DFT results

PBE run on InGa2PSb2 [Imm2], +1.6% [100] uniaxial strain finished: atomic volume = 29.2 Å^3/atom
LDA run on NaTlCl3 [Fm-3m] finished: calculated bandgap = 0.17 eV
PBE run on GeSi3C3Sn [P3m1], -1.2% (11-20) biaxial strain finished: a = 3.355 Å, cell length c = 11.44 Å, crystallographic density D_x = 4.597 g/cm^3, mean nearest-neighbour distance = 1.987 Å, shortest Sn–neighbor distance in the first coordination shell = 2.112 Å, first-shell Sn bond distance (max.) = 2.221 Å
vdW-DF run on K2TeI6 [Fm-3m] finished: conduction-band effective mass = 0.27 m₀
PBE run on CaAu3 [I4/mmm] finished: density of states N(E) averaged over approximately E_F ± 0.2 eV = 0.343 states/eV per atom, average electron speed at the Fermi level = 9.150 10⁵ m/s
PBE run on ZrGe3O8 [C222], on the lattice of ZrTi3O8 finished: mean nearest-neighbour distance = 1.959 Å, mean bond length between the Ge site and its 6 nearest neighbours = 1.968 Å
PBEsol run on CsCdF2I [Pmmm], -0.5% (001) biaxial strain finished: m_h* (harmonic average over directions) = 0.690 m₀
CHGNet 0.3.0 (machine-learned potential) run on Be3CdO4 [Pm], +3% (001) biaxial strain, out-of-plane dimension fixed finished: E(ε) − E(0) = 15.67 meV/atom, average in-plane stress (tensile positive) = 7.823 GPa
PBE run on ordered In0.75Ga0.25P [P-43m] finished: bulk modulus = 63 GPa
LDA run on NbN [P63mc] finished: atomic volume = 12.7 Å^3/atom; vs experiment: NbN (Fm-3m): volume 10.50 Å³/atom (diffraction)
PBE run on Ga2AlSb2As [P3m1] finished: crystallographic density D_x = 4.816 g/cm^3, mean nearest-neighbour distance = 2.586 Å, a = 4.289 Å, cell length c = 20.99 Å, mean bond length between the Sb site and its 4 nearest neighbours = 2.660 Å
optB86b-vdW run on TiReTe4 [P-6m2], pressurized to 3 GPa finished: calculated bandgap = 0.00 eV
LDA run on PbSnO2 [I-4m2] (remark: doubtful: it includes the strain energy of another functional's geometry) finished: energy difference ΔE with respect to the Pmma ordered configuration = -2.307 meV/atom
PBE+D3(BJ) run on Al4TeSeS2 [P3m1] finished: bulk modulus = 32 GPa
SevenNet-0 (machine-learned potential) run on Ba2YBiO6 [P4/mmm], P4/mmm chemical order, 67% hetero-pairs finished: atomic volume = 16.8 Å^3/atom; vs experiment: Ba2YBiO6 (Fm-3m): volume 15.73 Å³/atom (diffraction)
GLLB-SC run on ordered Hf0.5Zr0.5S2 [P-3m1], -3% [1-100] uniaxial strain finished: calculated bandgap = 1.43 eV